First-principles data

cubic indium mononitride (space group F-43m); r²SCAN; calculated E_g 0.00 eV; vs observed: band gap 0.61 eV (zincblende, direct)
brownmillerite Sr2Co2O5 (space group Pnma); r²SCAN+U; calculated E_g 1.43 eV
monoclinic BaCaB4C4 (space group P2/c); r²SCAN; calculated E_g 0.00 eV
SrAgScTe3 (space group Cmcm); r²SCAN+rVV10; calculated E_g 0.66 eV
NiGeWO6 (space group P-421m); r²SCAN+U; calculated E_g 2.58 eV
trigonal Mg6Sc5Ti7S24 (space group P-3m1); r²SCAN; calculated E_g 0.25 eV
tetragonal CaCu4O3 (space group I4/mmm); r²SCAN; calculated E_g 0.00 eV
β-thallium triborate; HSE; calculated E_g 5.16 eV
hexagonal Ni3In2 (space group P63/mmc), spin-paired calculation; r²SCAN+rVV10; calculated E_g 0.00 eV
rhombohedral Li2SiTeO6 (space group R3); HSE; calculated E_g 5.56 eV
monoclinic MnTiTe2 (space group P21/c); HSE06+D3; calculated E_g 0.87 eV
rhombohedral Mo5O12 (space group R-3c); r²SCAN+U; calculated E_g 2.37 eV
orthorhombic MnFeIn2O6 (space group Ibca); r²SCAN+U; calculated E_g 1.65 eV
ScInN2 (space group P-3m1); r²SCAN+rVV10; calculated E_g 0.72 eV
orthorhombic GeTc2O6 (space group Pbcn); HSE; calculated E_g 2.63 eV
rhombohedral BaMgAsF (space group R-3m); HSE; calculated E_g 2.38 eV
MgMo2O4 (space group Fd-3m); HSE; calculated E_g 2.62 eV
Cs2TlInS4 (space group C2); GW (G0W0 from r²SCAN); calculated E_g 3.76 eV
tetragonal barium diiodide (space group P42/mnm); HSE; calculated E_g 4.85 eV
rhombohedral niobium dioxide fluoride (space group R3m); DD-RSH-CAM with spin-orbit coupling; calculated E_g 5.32 eV; vs observed: NbO2F (ReO3 type, Pm-3m): optical gap 3.1 eV (diffuse reflectance)
chalcopyrite lithium selenoindate; HSE; calculated E_g 2.59 eV; vs observed: LiInSe2 (Pna21): band gap 2.83 eV (298 K)
BeF2 (space group I-42d); HSE; calculated E_g 10.71 eV
Sr5Ca2Hf7(BO3)14 (space group R-3); PBE0; calculated E_g 7.83 eV
monoclinic TlCaCd4O(OH)6F5 (space group Pm); HSE; calculated E_g 3.34 eV
Lu2MgSnO6 (space group P21/c); PBE0; calculated E_g 6.51 eV
YMn2Cm2O4NCl2 (space group P-4m2); HSE; calculated E_g 2.32 eV
Bi2Se3 (space group C2/m); G0W0 with spin-orbit coupling; calculated E_g 0.98 eV; vs observed: Bi2Se3 (quintuple-layer structure, R-3m): band gap 0.3 eV (ARPES)
monoclinic Ba6Si2OS (space group C2/m); HSE; calculated E_g 0.00 eV
Co2Al9 (space group P21/c); r²SCAN; calculated E_g 0.00 eV
rhombohedral NaInS2 (space group R-3m); HSE; calculated E_g 2.83 eV; vs observed: band gap 2.3 eV
orthorhombic anhydrous magnesium sulfate (space group Cmcm); HSE; calculated E_g 7.87 eV
orthorhombic Li5BO4 (space group Pmmn); HSE; calculated E_g 7.31 eV